DFT results

BiHf2Ir2Sb (space group P-4m2, #115); GGA-PBEsol; V/N 21.1 Å3/atom
HfVCN (space group P-6m2); PET-MAD-S 1.6 (machine-learned potential); V/N 10.3 Å3/atom
AlScZr (space group P4/nmm, #129); r2SCAN+D3(BJ)-ATM; V/N 20.7 Å3/atom
C2P4Si (space group Pn-3m, #224); r2SCAN+SOC; V/N 49.7 Å3/atom
Y3Ir2CuAl3 (space group P-62m); r²SCAN; V/N 18.9 Å3/atom
AlAsLaP (space group R3m, #160); MS1; V/N 29.3 Å3/atom
Ba2CaO6W (space group C2/m, #12); CHGNet 0.3.0 (machine-learned potential); V/N 15.5 Å3/atom [lab value: Ba2CaO6W (I4/m): volume = 14.76 Å³/atom (diffraction)]
Cu4OSe (space group P-43m, #215); HSE; V/N 17.8 Å3/atom
Nb5Mo3 (space group P4/mmm), at 4.5 GPa; GGA-PBEsol; V/N 16.3 Å3/atom
L12-ordered Au3Cu, biaxial ε∥ = +2%, (110) plane; GGA-PBEsol; V/N 16.0 Å3/atom [lab value: unstrained Au3Cu (Pm-3m): volume = 15.58 Å³/atom (diffraction)]
W2Zr3 (space group I4/mmm, #139); r²SCAN; V/N 19.8 Å3/atom
LiScNiSi (space group F-43m), +1.2% biaxial strain in the (001) plane; BLYP; V/N 13.9 Å3/atom
HfVI6 (space group C2/m), +1.5% biaxial strain in the (0001) plane; r2SCAN+D3(BJ); V/N 38.8 Å3/atom
Ca6AgAuGa4 (space group I4/mmm); r²SCAN; V/N 24.3 Å3/atom
spinel CdIn2O4 (space group Fd-3m, #227), under uniaxial strain of -1% in the [001] direction; GGA-PBEsol; V/N 13.8 Å3/atom [lab value: unstrained CdIn2O4 (Fd-3m): volume = 13.75 Å³/atom (diffraction)]
CaCsF6Sc (space group P-6, #174); LDA; V/N 12.9 Å3/atom
InRb2Te2Tl (space group Pm, #6); r²SCAN; V/N 42.3 Å3/atom
AlInP2 (space group P-4m2, #115), under 1.5 GPa pressure; GFN1-xTB (tight binding); V/N 23.3 Å3/atom
Cu5Mn (space group Cmmm, #65); r2SCAN+rVV10; V/N 11.9 Å3/atom
CsBiO2 (space group C2/c); r2SCAN+D3(BJ); V/N 23.8 Å3/atom
BaS2 (space group Immm, #71); GGA-PBEsol; V/N 29.2 Å3/atom [lab value: BaS2 (C2/c): volume = 29.04 Å³/atom (diffraction)]
scheelite-type SrMoO4 (space group I41/a); PET-OMat-S (machine-learned potential); V/N 15.2 Å3/atom [lab value: volume = 14.71 Å³/atom (diffraction)]
Ba2ScO3 (space group Immm), +1.5% uniaxial strain along [001]; r2SCAN+SOC; V/N 18.6 Å3/atom
S3SeSr4 (space group P4/mmm, #123), under 0.5 GPa pressure; WC; V/N 27.2 Å3/atom